Relaxed structures from a DFT study of interstitial Pd in GeO2 (P3121)

They can include metastable forms and reference structures, such as a clean host or a free molecule. Learned potentials proposed many of the starting structures, and made any amorphous part.

A periodic cell (Ge54O108Pd, charge -1, atomic moments summing to 0.9 μB), relaxed in r2SCAN:
163
Lattice="7.4813 -4.3193 -11.3487 0 8.6387 -11.3487 7.4813 4.3193 11.3487" pbc="T T T"
O 7.28 2.12 -18.073
O 8.869 3.565 -16.815
Ge 7.297 2.884 -16.423
O 6.01 4.095 -16.392
O 6.526 1.553 -15.492
O 8.802 5.897 -15.532
Ge 9.686 4.353 -15.301
Ge 7.317 0.042 -15.055
Ge 4.778 4.322 -15.149
O 6.119 7.327 -14.674
O 11.216 7.27 -14.65
O 8.53 3.151 -14.47
O 8.438 0.356 -13.734
O 10.544 4.675 -13.722
O 5.617 4.739 -13.65
Ge 11.289 6.178 -13.256
Ge 8.868 1.989 -13.182
Ge 6.31 6.303 -13.241
O 5.574 1.65 -12.761
O 3.028 6.049 -12.768
O 7.978 6.057 -12.78
O 10.493 6.947 -11.868
O 5.498 7.023 -11.845
O 8.025 2.554 -11.743
Ge 8.861 -1.897 -11.367
Ge 3.831 6.743 -11.358
Ge 8.826 6.692 -11.373
Ge 6.331 2.356 -11.326
Ge 11.371 2.453 -11.336
O 8.168 -0.352 -10.886
O 5.684 3.929 -10.886
O 3.2 8.306 -10.859
O 8.215 8.267 -10.865
O 10.712 3.986 -10.801
O 13.189 8.194 -10.838
O 11.19 1.342 -9.967
O 8.541 5.586 -10.03
O 3.647 5.661 -9.973
O 8.676 -2.927 -9.947
O 6.078 1.281 -9.948
O 13.72 5.574 -9.935
Ge 7.144 -0.041 -9.476
Ge 4.677 4.319 -9.49
Ge 7.178 8.617 -9.483
Ge 9.602 4.307 -9.443
Ge 12.155 8.48 -9.417
Ge 2.211 8.684 -9.445
O 8.576 2.908 -9.05
O 6.121 -1.391 -9.008
O 3.65 2.97 -9.014
O 6.122 7.301 -8.992
O 1.14 7.375 -8.989
O 11.229 7.087 -8.934
O 1.039 4.599 -8.29
O 8.138 0.33 -8.068
O 5.685 4.67 -8.089
O 8.172 8.996 -8.074
O 10.438 4.618 -7.957
O 3.218 9.028 -8.035
O 13.166 8.959 -8.04
Ge 6.322 -2.431 -7.589
Ge 3.838 1.928 -7.603
Ge 8.763 1.913 -7.609
Ge 1.313 6.239 -7.65
Ge 6.335 6.233 -7.592
Ge 11.559 5.984 -7.482
O 7.997 -2.61 -7.076
O 10.423 1.596 -7.094
O 5.498 1.696 -7.081
O 8.007 5.992 -7.138
O 2.962 6.155 -7.046
Pd 13.428 4.786 -6.68
O 12.916 2.592 -6.314
O 5.507 -1.682 -6.207
O 10.482 -1.587 -6.239
O 3.004 2.628 -6.205
O 7.978 2.643 -6.202
O 5.524 6.904 -6.192
O 10.577 6.917 -6.239
Ge 8.918 6.683 -5.784
Ge 3.844 -1.947 -5.709
Ge 8.82 -1.857 -5.699
Ge 1.352 2.349 -5.686
Ge 11.255 2.308 -5.722
Ge 6.311 2.412 -5.684
Ge 3.841 6.867 -5.672
O 8.135 -0.288 -5.262
O 8.227 8.235 -5.27
O 3.222 -0.384 -5.182
O 0.617 3.898 -5.244
O 10.727 3.893 -5.198
O 5.674 3.983 -5.219
O 3.727 8.449 -4.915
O 8.679 5.642 -4.352
O 3.578 5.686 -4.35
O 11.153 9.892 -4.355
O 1.184 1.332 -4.259
O 11.177 1.29 -4.288
O 6.128 1.369 -4.269
O 6.263 9.995 -4.261
Ge 7.251 8.595 -3.853
Ge 2.225 -0.01 -3.775
Ge 7.167 0.018 -3.818
Ge 12.228 -0.037 -3.794
Ge 9.696 4.316 -3.825
Ge 4.64 4.383 -3.843
O 11.264 7.253 -3.375
O 3.636 3.017 -3.344
O 8.673 2.973 -3.319
O 6.192 7.292 -3.332
O 8.66 11.623 -3.302
O 13.664 3.102 -3.236
O 8.284 8.951 -2.457
O 3.235 0.395 -2.388
O 8.197 0.357 -2.421
O 13.266 0.383 -2.431
O 5.643 4.711 -2.423
O 10.731 4.662 -2.434
Ge 11.398 6.217 -1.956
Ge 8.865 1.907 -1.925
Ge 13.847 1.948 -1.896
Ge 3.859 1.979 -1.933
Ge 6.34 6.248 -1.922
Ge 8.83 10.532 -1.92
O 8.009 5.916 -1.457
O 10.531 1.642 -1.424
O 0.566 1.724 -1.424
O 5.529 1.714 -1.446
O 3.072 6.099 -1.399
O 5.478 10.241 -1.382
O 10.541 6.892 -0.568
O 13.011 2.548 -0.469
O 8.044 2.6 -0.521
O 3.048 2.674 -0.521
O 5.56 6.973 -0.51
O 7.985 11.207 -0.53
Ge 8.867 6.636 -0.092
Ge 11.343 2.259 0.024
Ge 6.369 2.371 -0.04
Ge 6.321 10.95 -0.004
O 8.21 8.202 0.348
O 5.748 3.949 0.437
O 10.74 3.849 0.488
O 8.702 5.612 1.339
O 11.116 1.181 1.397
O 6.151 1.321 1.361
Ge 4.708 4.287 1.82
Ge 7.306 8.556 1.826
Ge 9.716 4.273 1.857
O 3.675 2.955 2.312
O 8.637 2.972 2.344
O 6.291 7.173 2.275
O 5.705 4.596 3.254
O 10.691 4.672 3.276
Ge 8.833 1.913 3.745
Ge 6.364 6.151 3.707
Ge 3.85 1.967 3.773
O 10.511 1.713 4.22
O 5.517 1.701 4.268
O 8.001 5.928 4.293
O 8.033 2.635 5.143
Ge 6.372 2.375 5.659
O 5.743 3.953 6.133

A periodic cell (Ge24O48Pd, charge +4, atomic moments summing to 1.8 μB), relaxed in r2SCAN with forces of up to 0.16 eV/Å left:
73
Lattice="-4.9875 -8.6387 0 -9.9751 0 0 0 0 -11.3487" pbc="T T T"
Ge -1.241 -2.006 -11.311
O -6.84 -0.615 -10.865
O -4.096 -4.751 -10.751
O -9.13 -4.703 -10.792
O -1.624 -0.407 -10.688
Ge -8.58 -0.675 -10.365
O -13.641 -7.536 -10.156
O -8.902 -7.417 -10.055
Pd -11.296 -7.447 -10.006
O -11.347 -3.186 -10.019
O -6.256 -3.131 -9.989
Ge -5.223 -4.432 -9.392
Ge -10.159 -4.33 -9.416
Ge -2.802 -0.047 -9.393
O -6.277 -5.777 -9
O -9.116 -1.464 -8.951
O -3.848 -1.402 -9.008
O -11.142 -5.784 -8.9
O -11.329 -8.23 -8.27
O -6.894 -8.255 -7.953
O -4.263 -4.01 -7.984
O -9.292 -4.008 -7.934
Ge -6.159 -6.721 -7.499
Ge -8.682 -2.405 -7.483
Ge -3.662 -2.413 -7.54
Ge -11 -6.701 -7.268
O -6.97 -2.512 -7.152
O -4.459 -6.934 -7.072
O -1.967 -2.577 -7.093
O -9.321 -6.844 -6.911
O -4.484 -1.635 -6.192
O -11.99 -5.929 -6.092
O -6.879 -5.885 -6.113
O -9.47 -1.654 -6.114
Ge -3.731 -6.167 -5.66
Ge -6.156 -1.869 -5.71
Ge -1.194 -1.853 -5.676
Ge -8.511 -6.099 -5.497
O -6.807 -0.26 -5.323
O -4.297 -4.577 -5.182
O -1.796 -0.262 -5.216
O -9.233 -4.558 -5.062
O -6.373 -2.878 -4.272
O -13.823 -7.219 -4.248
O -11.379 -2.89 -4.25
O -8.793 -7.194 -4.146
Ge -12.734 -8.538 -3.859
Ge -7.762 -8.581 -3.784
Ge -5.325 -4.215 -3.789
Ge -10.307 -4.17 -3.71
O -6.379 -5.546 -3.294
O -3.833 -1.273 -3.334
O -8.794 -1.188 -3.238
O -11.354 -5.484 -3.144
O -11.626 -8.258 -2.497
O -6.721 -8.267 -2.385
O -4.312 -3.899 -2.361
O -9.343 -3.806 -2.26
Ge -10.947 -6.731 -1.994
Ge -6.104 -6.68 -1.981
Ge -3.57 -2.353 -1.985
Ge -8.513 -2.314 -1.947
O -4.391 -6.926 -1.54
O -1.884 -2.58 -1.473
O -9.31 -6.906 -1.413
O -6.897 -2.666 -1.398
O -4.317 -1.688 -0.493
O -11.815 -6.371 -0.378
O -6.784 -6.085 -0.442
O -9.405 -1.604 -0.378
Ge -3.653 -6.256 -0.126
Ge -8.47 -6.229 -0.013
Ge -5.932 -2.132 -0.028

A periodic cell (Ge24O48Pd, charge +4), relaxed in r2SCAN with forces of up to 0.28 eV/Å left:
73
Lattice="-4.9875 -8.6387 0 -9.9751 0 0 0 0 -11.3487" pbc="T T T"
Ge -1.222 -1.938 -11.277
O -6.722 -0.623 -10.902
O -9.15 -4.704 -10.78
O -4.085 -4.766 -10.721
O -1.728 -0.361 -10.684
Ge -8.43 -0.699 -10.311
O -13.271 -7.501 -10.105
Pd -11.236 -7.462 -10.066
O -9.1 -7.458 -10.1
O -6.246 -3.161 -10.018
O -11.338 -3.145 -10.008
Ge -5.24 -4.463 -9.369
Ge -10.196 -4.34 -9.411
Ge -2.93 -0.073 -9.391
O -6.309 -5.796 -8.996
O -3.893 -1.483 -9.034
O -11.163 -5.833 -8.948
O -9.092 -1.442 -8.934
O -11.311 -8.307 -8.321
O -7.053 -8.224 -7.958
O -4.275 -4.049 -7.966
O -9.324 -4.003 -7.939
Ge -6.248 -6.727 -7.479
Ge -8.703 -2.413 -7.454
Ge -3.677 -2.445 -7.535
Ge -11.064 -6.846 -7.299
O -4.551 -6.977 -7.066
O -6.994 -2.561 -7.127
O -1.979 -2.563 -7.092
O -9.384 -6.815 -6.905
O -12.046 -5.99 -6.166
O -4.493 -1.664 -6.188
O -6.934 -5.87 -6.098
O -9.5 -1.625 -6.117
Ge -3.775 -6.196 -5.686
Ge -6.16 -1.905 -5.698
Ge -1.228 -1.817 -5.674
Ge -8.582 -6.06 -5.514
O -6.822 -0.289 -5.346
O -4.309 -4.601 -5.185
O -1.817 -0.216 -5.238
O -9.23 -4.489 -5.064
O -13.827 -7.217 -4.242
O -6.348 -2.889 -4.24
O -11.387 -2.826 -4.223
O -8.821 -7.153 -4.143
Ge -12.742 -8.542 -3.883
Ge -7.765 -8.527 -3.797
Ge -5.287 -4.225 -3.766
Ge -10.297 -4.101 -3.712
O -3.812 -1.241 -3.336
O -6.327 -5.539 -3.204
O -11.333 -5.446 -3.199
O -8.787 -1.188 -3.231
O -11.623 -8.24 -2.532
O -6.718 -8.26 -2.389
O -4.236 -3.888 -2.362
O -9.333 -3.779 -2.243
Ge -10.911 -6.713 -2.086
Ge -3.481 -2.337 -2.018
Ge -6.099 -6.699 -1.91
Ge -8.502 -2.288 -1.92
O -9.285 -6.904 -1.471
O -1.804 -2.532 -1.461
O -4.409 -7.015 -1.396
O -6.882 -2.654 -1.389
O -11.735 -6.306 -0.456
O -4.244 -1.714 -0.508
O -6.827 -6.124 -0.38
O -9.364 -1.528 -0.325
Ge -13.519 -6.211 -0.137
Ge -5.848 -2.178 -0.05
Ge -8.532 -6.226 -0.036

A periodic cell (Ge24O48Pd), relaxed in r2SCAN with forces of up to 0.22 eV/Å left:
73
Lattice="-4.9875 -8.6387 0 -9.9751 0 0 0 0 -11.3487" pbc="T T T"
Ge -8.629 -6.31 -11.272
Ge -1.224 -2.091 -11.311
Ge -6.17 -1.94 -11.32
O -6.839 -0.377 -10.858
O -4.384 -4.711 -10.837
O -1.737 -0.474 -10.84
O -9.209 -4.74 -10.742
O -13.901 -7.339 -10.009
O -11.424 -3.234 -9.967
O -8.725 -7.375 -9.876
O -6.35 -2.959 -9.888
Ge -7.922 -0.058 -9.489
Ge -10.323 -4.498 -9.383
Ge -5.392 -4.361 -9.427
Ge -2.623 -0.013 -9.392
O -8.97 -1.419 -9.057
O -3.686 -1.403 -9.06
O -11.12 -5.995 -8.922
O -6.48 -5.586 -8.822
O -12.002 -8.459 -8.007
O -6.575 -8.246 -8.028
O -4.351 -4.007 -8.032
O -9.481 -3.959 -7.933
Ge -3.675 -2.449 -7.66
Ge -8.803 -2.381 -7.591
Ge -10.924 -7.115 -7.515
Ge -6.276 -6.558 -7.34
O -4.529 -6.877 -7.077
O -7.156 -2.712 -7.054
O -2.075 -2.698 -7.007
O -8.063 -6.5 -6.702
Pd -9.028 -8.213 -6.638
O -4.688 -1.563 -6.446
O -11.79 -6.217 -6.222
O -9.577 -1.591 -6.199
Ge -13.479 -6.287 -5.766
O -6.231 -5.392 -5.697
Ge -6.295 -1.951 -5.734
Ge -1.239 -1.923 -5.669
O -2.097 -0.409 -5.257
O -6.826 -0.391 -5.155
O -3.802 -4.663 -5.098
Ge -7.836 -5.798 -5.008
O -9.001 -4.483 -4.929
O -13.843 -7.32 -4.341
O -6.159 -2.978 -4.331
O -11.287 -2.937 -4.231
O -8.585 -7.11 -4.037
Ge -5.205 -4.439 -4.042
Ge -12.821 -8.622 -3.752
Ge -10.258 -4.266 -3.7
Ge -2.798 -0.001 -3.651
O -11.26 -5.655 -3.3
O -6.439 -5.582 -3.288
O -8.824 -1.352 -3.25
O -3.876 -1.305 -3.234
O -4.377 -4.022 -2.482
O -6.58 -8.323 -2.413
O -11.793 -8.234 -2.371
O -9.367 -3.945 -2.215
Ge -11.136 -6.679 -1.863
Ge -6.14 -6.691 -1.895
Ge -3.738 -2.497 -1.912
Ge -8.67 -2.382 -1.815
O -4.445 -6.849 -1.484
O -2.057 -2.704 -1.401
O -6.995 -2.638 -1.365
O -9.492 -6.992 -1.308
O -6.964 -6.083 -0.47
O -11.977 -5.964 -0.479
O -4.506 -1.768 -0.497
O -9.532 -1.744 -0.428
Ge -3.678 -6.238 -0.01

A periodic cell (Ge24O48Pd, charge +2, atomic moments summing to 1.9 μB), relaxed in r2SCAN:
73
Lattice="-4.9875 -8.6387 0 -9.9751 0 0 0 0 -11.3487" pbc="T T T"
Ge -13.599 -6.46 -11.281
Ge -8.546 -6.284 -11.323
Ge -6.143 -1.989 -11.333
Ge -1.086 -1.671 -11.294
O -4.071 -4.796 -10.878
O -9.235 -4.722 -10.866
O -6.798 -0.435 -10.844
O -1.681 -0.179 -10.676
O -11.337 -3.174 -10.322
O -6.196 -3.071 -9.954
O -8.844 -7.286 -9.906
O -13.797 -7.419 -9.843
Ge -5.134 -4.389 -9.487
Ge -10.242 -4.345 -9.454
Ge -7.717 -0.085 -9.376
Ge -7.793 -8.562 -9.313
O -6.18 -5.719 -9.002
O -11.332 -5.631 -8.956
O -3.75 -1.367 -9.004
O -8.775 -1.408 -8.913
O -4.149 -4.005 -8.077
O -11.645 -8.296 -8.038
O -9.31 -3.955 -8.026
O -6.814 -8.217 -7.9
Ge -11.084 -6.697 -7.553
Ge -3.585 -2.415 -7.585
Ge -6.066 -6.668 -7.514
Ge -8.593 -2.434 -7.488
O -9.388 -6.849 -7.097
O -1.887 -2.569 -7.136
O -4.406 -6.97 -7.016
O -6.919 -2.733 -7.048
O -6.897 -5.888 -6.157
O -4.406 -1.721 -6.191
O -11.86 -6.063 -6.094
O -9.405 -1.74 -6.085
Ge -8.567 -6.17 -5.694
Ge -6.07 -1.985 -5.69
Ge -1.134 -1.916 -5.678
Ge -13.549 -6.279 -5.626
O -6.782 -0.429 -5.27
O -1.7 -0.328 -5.174
O -4.155 -4.691 -5.141
O -9.207 -4.629 -5.082
O -8.767 -7.203 -4.276
O -11.396 -3.017 -4.302
O -13.726 -7.331 -4.21
O -6.202 -2.959 -4.22
Ge -7.765 -0.109 -3.854
Ge -7.722 -8.54 -3.819
Ge -10.331 -4.309 -3.788
Ge -5.157 -4.292 -3.751
O -3.874 -1.174 -3.378
O -8.809 -1.42 -3.302
O -6.205 -5.605 -3.24
O -11.382 -5.559 -3.009
O -11.637 -8.469 -2.482
O -6.755 -8.238 -2.372
O -4.113 -3.834 -2.37
O -9.602 -3.843 -2.187
Ge -3.707 -2.166 -1.96
Ge -10.998 -6.966 -1.916
Ge -6.071 -6.7 -1.873
Ge -8.645 -2.358 -1.826
O -9.326 -6.996 -1.416
O -4.409 -7.046 -1.384
O -6.999 -2.734 -1.353
O -1.971 -2.229 -1.433
Pd -11.622 -4.276 -1.024
O -11.862 -6.331 -0.452
O -6.883 -6.006 -0.462
O -4.504 -1.606 -0.51
O -9.392 -1.546 -0.44

A periodic cell (Ge24O48Pd, charge +2, atomic moments summing to 1.9 μB), relaxed in r2SCAN:
73
Lattice="-4.9875 -8.6387 0 -9.9751 0 0 0 0 -11.3487" pbc="T T T"
Ge -13.638 -6.487 -11.266
Ge -8.588 -6.279 -11.342
Ge -6.113 -1.963 -11.338
Ge -1.054 -1.673 -11.299
O -9.404 -4.752 -10.942
O -4.074 -4.812 -10.867
O -6.774 -0.418 -10.831
O -1.678 -0.176 -10.713
O -11.367 -3.132 -10.269
O -6.197 -3.064 -9.973
O -8.819 -7.252 -9.895
O -13.836 -7.457 -9.837
Ge -5.135 -4.372 -9.482
Ge -10.282 -4.341 -9.442
Ge -7.724 -0.098 -9.376
Ge -7.771 -8.548 -9.333
O -6.179 -5.702 -9
O -3.742 -1.34 -8.999
O -11.363 -5.626 -8.931
O -8.77 -1.434 -8.924
O -9.262 -3.987 -8.067
O -4.147 -3.979 -8.081
O -11.673 -8.3 -8.026
O -6.776 -8.22 -7.928
Ge -3.572 -2.393 -7.585
Ge -11.097 -6.708 -7.541
Ge -6.061 -6.662 -7.519
Ge -8.581 -2.456 -7.496
O -9.398 -6.881 -7.106
O -1.878 -2.582 -7.13
O -4.399 -6.94 -7.018
O -6.906 -2.735 -7.048
O -6.91 -5.902 -6.163
O -4.397 -1.708 -6.189
O -11.857 -6.064 -6.078
O -9.397 -1.761 -6.096
Ge -8.583 -6.183 -5.708
Ge -6.061 -1.978 -5.689
Ge -1.122 -1.932 -5.668
Ge -13.55 -6.256 -5.62
O -6.771 -0.419 -5.275
O -1.699 -0.34 -5.183
O -9.261 -4.653 -5.127
O -4.152 -4.669 -5.13
O -8.77 -7.208 -4.282
O -11.374 -3.014 -4.28
O -13.726 -7.313 -4.21
O -6.193 -2.946 -4.215
Ge -7.769 -0.096 -3.869
Ge -7.724 -8.545 -3.832
Ge -10.3 -4.304 -3.765
Ge -5.146 -4.274 -3.732
O -3.862 -1.186 -3.374
O -8.815 -1.398 -3.313
O -6.201 -5.586 -3.238
O -11.377 -5.52 -2.949
O -11.652 -8.464 -2.49
O -6.771 -8.23 -2.378
O -4.092 -3.83 -2.348
O -9.452 -3.881 -2.245
Ge -11.022 -6.966 -1.908
Ge -6.105 -6.687 -1.873
Ge -8.6 -2.365 -1.86
Ge -3.672 -2.16 -1.947
O -4.452 -7.053 -1.371
O -9.352 -7.044 -1.409
O -6.944 -2.686 -1.379
O -1.936 -2.267 -1.423
Pd -11.688 -4.317 -0.922
O -6.93 -5.969 -0.478
O -4.461 -1.597 -0.492
O -11.899 -6.375 -0.431
O -9.36 -1.591 -0.449

A periodic cell (Ge54O108Pd, charge +2, atomic moments summing to 1.9 μB), relaxed in r2SCAN with forces of up to 0.10 eV/Å left:
163
Lattice="7.4813 -4.3193 -11.3487 0 8.6387 -11.3487 7.4813 4.3193 11.3487" pbc="T T T"
O 8.027 2.687 -17.494
Ge 6.356 2.407 -17.009
O 5.709 3.967 -16.518
O 8.641 5.575 -15.679
O 6.149 1.337 -15.617
O 3.648 5.658 -15.601
Ge 7.156 -0.013 -15.119
Ge 4.685 4.32 -15.121
Ge 9.682 4.261 -15.135
O 8.655 2.909 -14.653
O 11.079 7.187 -14.713
O 6.146 7.283 -14.652
O 8.117 0.313 -13.664
O 10.635 4.619 -13.69
O 5.681 4.679 -13.703
Ge 11.301 6.194 -13.259
Ge 8.78 1.887 -13.22
Ge 6.314 6.252 -13.228
O 5.497 1.722 -12.77
O 7.99 6.005 -12.748
O 3.023 6.072 -12.739
O 10.509 6.917 -11.858
O 7.978 2.606 -11.815
O 5.509 7.005 -11.845
Ge 8.602 -2.011 -11.547
Ge 11.32 2.338 -11.352
Ge 6.275 2.482 -11.39
Ge 8.831 6.708 -11.369
Ge 13.79 6.735 -11.386
Ge 3.837 6.78 -11.349
O 8.002 -0.412 -10.912
O 5.679 4.047 -10.872
O 8.235 8.285 -10.867
O 13.17 8.31 -10.891
O 3.183 8.36 -10.879
O 10.712 3.881 -10.817
O 6.028 1.432 -9.96
O 8.655 5.655 -9.958
O 13.624 5.705 -9.959
O 8.754 -2.774 -9.925
O 3.65 5.752 -9.923
Pd 9.82 -0.543 -9.705
Ge 6.96 0.055 -9.485
Ge 4.68 4.405 -9.45
Ge 12.17 8.643 -9.47
Ge 2.222 8.721 -9.454
Ge 9.703 4.35 -9.442
Ge 7.262 8.646 -9.439
O 8.66 3.007 -8.967
O 3.651 3.062 -8.958
O 6.197 7.337 -8.95
O 11.151 7.305 -8.969
O 6.038 -1.293 -8.908
O 1.146 7.443 -8.941
O 8.33 0.375 -8.322
O 5.72 4.713 -8.059
O 10.737 4.689 -8.06
O 8.291 9.021 -8.054
O 13.221 9.006 -8.09
O 3.26 9.092 -8.081
Ge 3.89 1.993 -7.575
Ge 8.88 1.951 -7.582
Ge 1.365 6.344 -7.56
Ge 6.385 6.264 -7.559
Ge 11.366 6.259 -7.561
Ge 6.325 -2.398 -7.532
O 8.038 -2.563 -7.151
O 5.577 1.695 -7.124
O 10.561 1.678 -7.143
O 8.059 6.006 -7.085
O 13.041 6.026 -7.075
O 3.043 6.094 -7.094
O 5.651 10.241 -6.991
O 10.52 -1.64 -6.214
O 8.046 2.496 -6.151
O 5.567 6.948 -6.15
O 10.547 6.94 -6.154
O 5.563 -1.706 -6.108
O 3.178 2.689 -6.106
O 13.045 2.67 -6.112
Ge 8.857 -1.972 -5.694
Ge 6.353 2.347 -5.674
Ge 11.358 2.366 -5.703
Ge 3.893 6.714 -5.674
Ge 8.872 6.699 -5.674
Ge 3.875 -1.909 -5.633
Ge 1.505 2.482 -5.596
O 8.208 -0.408 -5.222
O 5.775 3.932 -5.184
O 10.687 3.913 -5.219
O 3.269 8.282 -5.163
O 8.227 8.257 -5.172
O 3.273 -0.333 -5.133
O 0.779 4.011 -5.117
O 11.104 1.255 -4.356
O 6.157 1.292 -4.276
O 1.22 1.373 -4.259
O 3.701 5.641 -4.284
O 8.659 5.63 -4.284
O 6.216 9.954 -4.203
Ge 12.101 -0.108 -3.862
Ge 2.223 0.016 -3.758
Ge 7.203 -0.048 -3.812
Ge 4.744 4.311 -3.801
Ge 9.698 4.297 -3.805
Ge 7.242 8.597 -3.746
O 3.664 3.011 -3.292
O 8.662 2.954 -3.331
O 13.549 2.978 -3.348
O 6.17 7.288 -3.26
O 11.109 7.311 -3.308
O 8.644 11.65 -3.294
O 8.229 0.315 -2.418
O 13.046 0.289 -2.421
O 5.721 4.653 -2.368
O 10.704 4.667 -2.4
O 8.255 8.989 -2.356
O 3.168 0.415 -2.311
Ge 8.887 1.877 -1.956
Ge 13.626 1.876 -1.981
Ge 3.82 1.984 -1.871
Ge 6.365 6.214 -1.875
Ge 11.296 6.25 -1.911
Ge 8.83 10.585 -1.891
O 0.355 1.528 -1.522
O 10.561 1.69 -1.443
O 8.034 6.011 -1.378
O 5.496 10.309 -1.417
O 5.462 1.751 -1.318
O 2.946 5.889 -1.308
O 8.102 2.55 -0.527
O 12.977 2.593 -0.502
O 2.826 2.702 -0.544
O 5.511 6.869 -0.463
O 10.514 6.943 -0.486
O 7.985 11.296 -0.512
Ge 6.45 2.361 0.003
Ge 11.292 2.386 0.01
Ge 8.842 6.736 0.016
O 5.979 4.001 0.487
O 10.699 3.965 0.505
O 8.202 8.311 0.475
O 11.113 1.336 1.415
O 6.222 1.351 1.426
O 3.786 5.473 1.394
O 8.652 5.69 1.425
Ge 9.701 4.365 1.91
Ge 7.215 8.723 1.877
Ge 5.148 4.417 1.954
O 8.657 3.041 2.417
O 6.196 7.381 2.419
O 4.091 3.058 2.499
O 10.728 4.747 3.295
O 8.229 9.104 3.269
O 5.999 4.796 3.403
Ge 8.91 1.953 3.786
Ge 4.004 1.904 3.89
Ge 6.512 6.427 3.867
O 10.591 1.754 4.263
O 8.188 6.2 4.298
O 8.121 2.617 5.23
Ge 6.468 2.351 5.749
O 5.709 3.891 6.138

A periodic cell (Ge54O108Pd), relaxed in r2SCAN:
163
Lattice="7.4813 -4.3193 -11.3487 0 8.6387 -11.3487 7.4813 4.3193 11.3487" pbc="T T T"
O 8.03 2.628 -17.506
Ge 6.351 2.4 -17.033
O 5.725 3.967 -16.536
O 8.621 5.607 -15.636
O 3.675 5.651 -15.612
Ge 7.139 -0.008 -15.16
Ge 4.721 4.319 -15.125
Ge 9.663 4.285 -15.103
O 8.639 2.926 -14.653
O 11.12 7.335 -14.653
O 6.169 7.309 -14.632
O 8.075 0.356 -13.722
O 5.731 4.684 -13.723
O 10.62 4.775 -13.712
Ge 8.924 1.863 -13.241
Ge 6.364 6.249 -13.231
Ge 11.316 6.299 -13.237
O 5.567 1.704 -12.755
O 3.034 6 -12.745
O 8.032 6.023 -12.731
O 8.101 2.596 -11.838
O 5.534 6.944 -11.835
O 10.519 6.997 -11.821
Ge 8.775 -1.989 -11.354
Ge 6.422 2.386 -11.367
Ge 13.825 6.701 -11.351
Ge 3.865 6.687 -11.347
Ge 8.854 6.712 -11.328
O 5.776 3.949 -10.86
O 3.236 8.263 -10.861
O 13.205 8.272 -10.852
O 8.225 -0.408 -10.836
O 10.838 4.009 -10.776
O 8.203 8.276 -10.841
O 6.192 1.335 -9.959
O 8.657 -3.029 -9.948
O 3.698 5.632 -9.944
O 8.684 5.644 -9.933
O 13.669 5.645 -9.945
O 11.302 1.507 -9.745
Ge 4.752 4.302 -9.465
Ge 12.19 8.629 -9.452
Ge 7.207 0 -9.443
Ge 9.741 4.323 -9.437
Ge 2.233 8.611 -9.449
Ge 7.203 8.631 -9.432
O 6.164 -1.334 -8.965
O 3.699 2.981 -8.967
O 8.696 2.979 -8.977
O 1.194 7.285 -8.96
O 11.147 7.302 -8.959
O 6.163 7.299 -8.948
O 3.235 9.011 -8.056
O 13.204 8.996 -8.052
O 8.222 0.366 -8.047
O 5.741 4.67 -8.048
O 10.685 4.689 -7.987
O 8.215 9.002 -8.035
Ge 6.356 -2.395 -7.565
Ge 3.877 1.933 -7.557
Ge 8.873 1.93 -7.568
Ge 1.379 6.239 -7.545
Ge 6.36 6.239 -7.547
Ge 11.338 6.258 -7.546
O 8.032 -2.627 -7.086
O 5.551 1.686 -7.069
O 3.053 6.02 -7.059
O 8.036 6.016 -7.061
O 13.022 6.03 -7.092
O 10.532 1.667 -7.046
O 5.54 -1.699 -6.16
O 10.517 -1.707 -6.151
O 3.06 2.631 -6.153
O 8.052 2.621 -6.164
O 13.024 2.628 -6.163
O 5.541 6.93 -6.142
O 10.527 6.964 -6.143
Ge 8.844 -1.957 -5.665
Ge 3.868 -1.945 -5.674
Ge 1.387 2.398 -5.662
Ge 6.383 2.378 -5.673
Ge 11.35 2.401 -5.666
Ge 8.854 6.711 -5.659
Ge 3.869 6.695 -5.644
O 3.224 -0.377 -5.197
O 8.224 -0.382 -5.178
O 0.718 3.951 -5.184
O 5.77 3.953 -5.183
O 10.718 3.966 -5.171
O 8.21 8.277 -5.176
O 3.246 8.254 -5.129
O 1.196 1.333 -4.259
O 6.186 1.328 -4.264
O 11.148 1.349 -4.263
O 3.68 5.586 -4.279
O 13.584 5.638 -4.313
O 8.668 5.655 -4.255
O 6.157 9.973 -4.27
Ge 2.199 -0.036 -3.804
Ge 7.223 -0.009 -3.776
Ge 12.177 0.006 -3.793
Ge 4.77 4.303 -3.775
Ge 9.715 4.329 -3.763
Ge 7.192 8.638 -3.779
O 3.766 2.907 -3.33
O 8.663 3.002 -3.275
O 13.592 2.956 -3.333
O 6.158 7.306 -3.275
O 11.161 7.311 -3.281
O 8.64 11.602 -3.298
O 3.223 0.289 -2.389
O 13.18 0.349 -2.379
O 8.215 0.371 -2.365
O 5.8 4.683 -2.381
O 10.736 4.687 -2.366
O 8.202 8.994 -2.372
Ge 3.899 1.833 -1.936
Ge 8.839 1.941 -1.876
Ge 13.794 1.928 -1.915
Ge 6.409 6.267 -1.867
Ge 11.372 6.256 -1.878
Ge 8.841 10.557 -1.883
O 3.237 6.66 -1.623
O 0.506 1.658 -1.422
O 10.51 1.7 -1.384
O 8.094 6.024 -1.413
O 5.509 10.347 -1.405
O 5.531 1.634 -1.345
Pd 3.204 4.684 -1.099
O 2.973 2.603 -0.587
O 8.005 2.635 -0.475
O 13.01 2.62 -0.492
O 10.565 6.95 -0.468
O 8.02 11.264 -0.491
O 5.688 6.949 -0.404
Ge 6.344 2.382 0.04
Ge 11.339 2.387 0.015
Ge 8.887 6.717 0.007
Ge 3.985 6.755 0.065
O 5.628 3.933 0.481
O 10.713 3.957 0.5
O 8.272 8.291 0.502
O 6.161 1.334 1.444
O 11.153 1.329 1.415
O 8.672 5.657 1.407
Ge 9.708 4.325 1.905
Ge 7.239 8.64 1.892
Ge 4.735 4.363 1.959
O 3.667 3.03 2.4
O 8.665 2.991 2.388
O 6.21 7.307 2.394
O 5.818 4.654 3.319
O 10.724 4.684 3.304
O 8.236 8.993 3.307
Ge 3.856 1.943 3.786
Ge 8.849 1.933 3.791
Ge 6.388 6.255 3.798
O 5.529 1.7 4.274
O 10.523 1.685 4.275
O 8.06 6.013 4.287
O 8.027 2.626 5.194
Ge 6.351 2.392 5.677
O 5.718 3.96 6.162
